Calculated properties

Task: estimate the HISS result for a neutral native Na interstitial in NaBiZr2O6 (space group #12) (30-site supercell).
Answer: calculated largest gap near EF 2.395 eV, calculated energy gap between occupied and unoccupied states 1.813 eV, M_tot per cell 1 μ_B and maximum local spin moment 0.161 μ_B

Q: What does HSE give for Lu2O2Se (space group #194)?
A: The calculated largest gap near EF is 2.983 eV and the calculated energy gap between occupied and unoccupied states is 2.983 eV.

Task: estimate the HSE result for Li4Ca3Si2N6 (space group C2/m).
Answer: calculated largest gap near EF 3.536 eV and calculated energy gap between occupied and unoccupied states 3.536 eV

Measurements on TlCuSe (P4/nmm) find a band gap of 0.56 eV (polycrystal, doped, Arrhenius fit of Hall carrier density).
Task: estimate the LC-ωPBE result for TlCuSe (space group #129) (remark: doubtful).
Answer: calculated largest gap near EF 4.786 eV and calculated energy gap between occupied and unoccupied states 4.786 eV

In the lab, undoped BeSe (F-43m) shows a band gap of 4.0 eV.
Task: estimate the DFT-LDA result for a Si atom occupying a Se lattice site in zinc-blende BeSe (1-in-27 replacement) (remark: doubtful: the moment doesn't fit the electron count, so bands are partly filled on this k-mesh).
Answer: calculated largest gap near EF 1.349 eV and calculated energy gap between occupied and unoccupied states 0.000 eV

Q: What does HSE give for PbBiPO5 (space group P-1)?
A: The calculated largest gap near EF is 4.725 eV and the calculated energy gap between occupied and unoccupied states is 4.725 eV.

Task: estimate the HSE result for a Cl atom occupying an O lattice site (next to 2 Nb) in K3Nb2BiO9 (space group #164) (1-in-18 replacement).
Answer: calculated largest gap near EF 1.004 eV

Q: What does HSE give for RbKPtTe2 (space group #44)?
A: The calculated largest gap near EF is 1.626 eV and the calculated energy gap between occupied and unoccupied states is 1.626 eV.